Calculated properties

crystal, space group, system, method, remark, result, expt.
tetragonal PtS, -, "Ca(Pt), 1 of 16 replaced", HSE06, -, calculated widest gap near the Fermi level 1.582 eV; calculated gap between filled and empty levels 1.582 eV, "PtS (tetragonal, B17, P42/mmc): band gap 0.64 eV (polycrystal, thermal gap, p-type)"
In6Al2P7Sb, "R3m, #160", -, LC-ωPBE, -, calculated widest gap near the Fermi level 4.594 eV; calculated gap between filled and empty levels 4.594 eV, -
thortveitite-type In2Ge2O7, C2/m, "Zr substituting for In, 1 in 6", HSE06, -, calculated widest gap near the Fermi level 3.723 eV; calculated gap between filled and empty levels 0.000 eV, undoped In2Ge2O7 (C2/m): band gap 4.43 eV
CdZnTe2, P3m1, -, HISS+SOC, -, calculated widest gap near the Fermi level 1.682 eV; calculated gap between filled and empty levels 1.682 eV, -
Cs2SnHg2Te4, "P-1, #2", "neutral V(Cs), supercell size: 36 atoms", HSE06, -, calculated widest gap near the Fermi level 0.588 eV; calculated gap between filled and empty levels 0.000 eV, -
MgSn4Te5, "C2/m, #12", "neutral V(Te) (site 1 of 3), supercell size: 30 atoms", HSE06, -, calculated widest gap near the Fermi level 0.239 eV; calculated gap between filled and empty levels 0.239 eV, -
ScGaAlN3, Cmc21, -, optB86b-vdW, -, calculated widest gap near the Fermi level 2.936 eV; calculated gap between filled and empty levels 2.936 eV, -
LiSc2RuO6, "P21/c, #14", -, HSE06, not the ground state, calculated widest gap near the Fermi level 2.081 eV; calculated gap between filled and empty levels 2.081 eV; largest spin moment on one atom 1.828 μB, -
In2GaTeSe2, -, "neutral V(Ga) (next to 1 In and 3 Te) in a sheet, supercell size: 36 atoms", HSEsol, -, calculated widest gap near the Fermi level 1.357 eV; net spin moment of the cell 1 μB; largest spin moment on one atom 0.456 μB, -
InGa4Al3N8, "Cm, #8", "Mg(Al) (site 3 of 3), 1 of 9 replaced", HSE06, -, calculated widest gap near the Fermi level 2.922 eV; calculated gap between filled and empty levels 0.000 eV, -
Ga4AlP5, "R3m, #160", -, HSE06, -, calculated widest gap near the Fermi level 2.264 eV; calculated gap between filled and empty levels 2.264 eV, -
fergusonite LaNbO4, C2/c, "P substituting for O (site 2 of 2), 1 in 16", r2SCAN, doubtful, calculated widest gap near the Fermi level 0.972 eV, "LaNbO4 (C2/c): optical gap 4.35 eV (from a fit that allows for excitons, at an unstated temperature, by diffuse reflectance, on a powder)"
BaSe3, "Cmcm, #63", "S(Se) (4-fold site), 16.7% S-doped", HISS, -, calculated widest gap near the Fermi level 1.686 eV; calculated gap between filled and empty levels 1.686 eV, "undoped BaSe3 (P-421m): band gap 1.6 eV (powder, optical absorption edge)"
SrCaNI, "P-6m2, #187", "Br(I) (next to 6 Ca), 1 of 8 replaced", r2SCAN, -, calculated widest gap near the Fermi level 2.533 eV; calculated gap between filled and empty levels 2.533 eV, -
Ba2SiS4, "P21/m, #11", -, HSE06, -, calculated widest gap near the Fermi level 4.167 eV; calculated gap between filled and empty levels 4.167 eV, -
WMo3Se3Te5, "P1, #1", "Br(Te) (site 2 of 5), 1 of 10 replaced", HSE06, -, calculated widest gap near the Fermi level 0.556 eV; calculated gap between filled and empty levels 0.000 eV; net spin moment of the cell 1 μB; largest spin moment on one atom 0.413 μB, -
MgHfTi2O7, "C2, #5", "neutral Li(i), supercell size: 33 atoms", HSE06, -, calculated widest gap near the Fermi level 3.798 eV; calculated gap between filled and empty levels 1.354 eV; net spin moment of the cell 1 μB; largest spin moment on one atom 0.377 μB, -
LiTiP2O7, P21, -, B3LYP, doubtful, calculated widest gap near the Fermi level 3.280 eV, -
RbUO3, Pm-3m, "Cs substituting for Rb, 1 in 7", r2SCAN, -, calculated widest gap near the Fermi level 1.429 eV; calculated gap between filled and empty levels 1.230 eV, -
Bi2Ge3O9, P63/m, -, HSE06, -, calculated widest gap near the Fermi level 4.487 eV; calculated gap between filled and empty levels 4.487 eV, -
In3AlP4, "I-42m, #121", "Ga(In) (site 1 of 2), 1 of 12 replaced", MGGAC, -, calculated widest gap near the Fermi level 2.326 eV; calculated gap between filled and empty levels 2.326 eV, "In3AlP4 (alloy, P63mc): band gap 2.05 eV (nanostructure, 300 K, cathodoluminescence)"
BaAg2SiSTe3, Cm, "Ga substituting for Si, 1 in 4", r2SCAN, -, calculated widest gap near the Fermi level 0.826 eV; calculated gap between filled and empty levels 0.000 eV, -
SnGe3Se3Te, R3m, "Sb substituting for Sn, 1 in 4", AK13, -, calculated widest gap near the Fermi level 0.660 eV; calculated gap between filled and empty levels 0.000 eV, -
HfZrSn2Se8, P3m1, -, HSE06+D3(BJ), -, calculated widest gap near the Fermi level 1.109 eV; calculated gap between filled and empty levels 1.109 eV, -
Mn2Cr3AlS8, "R-3m, #166", "neutral S(i), supercell size: 28 atoms", M08-SO, -, calculated widest gap near the Fermi level 3.538 eV; calculated gap between filled and empty levels 3.538 eV; net spin moment of the cell 2 μB; largest spin moment on one atom 4.566 μB, -
Ga4NAs3, "Pm, #6", -, PBEsol0, doubtful, calculated widest gap near the Fermi level 0.460 eV; calculated gap between filled and empty levels 0.460 eV, -
MnPdO4, "P21/c, #14", -, HSE06, -, calculated widest gap near the Fermi level 1.324 eV; calculated gap between filled and empty levels 1.324 eV; largest spin moment on one atom 2.660 μB, -
RbSnCl3, "R-3, #148", "neutral Sn(Cl), supercell size: 30 atoms", r2SCAN, -, calculated widest gap near the Fermi level 1.645 eV; calculated gap between filled and empty levels 0.731 eV, -
hexagonal WO3, "P6/mmm, #191", "Pt(W), 11.1% Pt-doped", HSE06, -, calculated widest gap near the Fermi level 0.580 eV; calculated gap between filled and empty levels 0.000 eV; net spin moment of the cell 2 μB; largest spin moment on one atom 0.563 μB, "WO3 (P6/mmm): band gap 2.81 eV (nanostructure, UV-vis diffuse reflectance)"
FeSi-type RuSi, P213, -, vdW-DF3-opt2, -, calculated widest gap near the Fermi level 0.227 eV; calculated gap between filled and empty levels 0.227 eV, band gap 0.26 eV (electrical transport)
cubic spinel ZnGa2O4, -, "Re(Ga), 25% Re-doped", DD-r2SCANH, -, calculated widest gap near the Fermi level 2.241 eV; calculated gap between filled and empty levels 1.380 eV; net spin moment of the cell 2 μB; largest spin moment on one atom 1.903 μB, -
GaAl5P3Sb3, "Pm, #6", "In(Al) (site 4 of 5), 1 of 20 replaced", HSE06, -, calculated widest gap near the Fermi level 1.097 eV; calculated gap between filled and empty levels 1.097 eV, -